Calculated properties

Task: estimate the HSE06 result for LiOH [P4/nmm, #129].
Answer: calculated direct gap E_g^dir 6.04 eV

Q: What does r²SCAN+rVV10 give for Sn2CoLa(001) surface [Cmcm, #63] (treated as non-magnetic)?
A: The surface energy per unit area is 1.21 J m⁻².

When MgLiPO4 (Pnma) is measured, the volume is 10.05 Å³/atom (diffraction).
Task: estimate the r²SCAN result for MgLiPO4 [Pnma, #62].
Answer: atomic volume 10.0 Å3/atom

Task: estimate the r²SCAN result for Be2P2O7 [Pmn21, #31].
Answer: mass per unit volume 2.45 g/cm3, ΔE vs. competing phases -2 meV/atom and cohesive energy 5.74 eV atom⁻¹

Q: What does r²SCAN give for ZnK2F4 [Pbam, #55]?
A: The total magnetic moment per atom is 0.00 μB/atom.

Task: estimate the r²SCAN result for Pa2Sb [I4/mmm, #139].
Answer: atomic volume 26.7 Å3/atom

Task: estimate the HSE06 result for Hg2PCl2 [C2/m, #12].
Answer: calculated direct gap E_g^dir 3.21 eV

Measurements on Th (Fm-3m) find a work function of 3.42 eV (thermionic).
Q: What does r²SCAN give for body-centered cubic Th(321) surface?
A: The work function φ is 3.22 eV.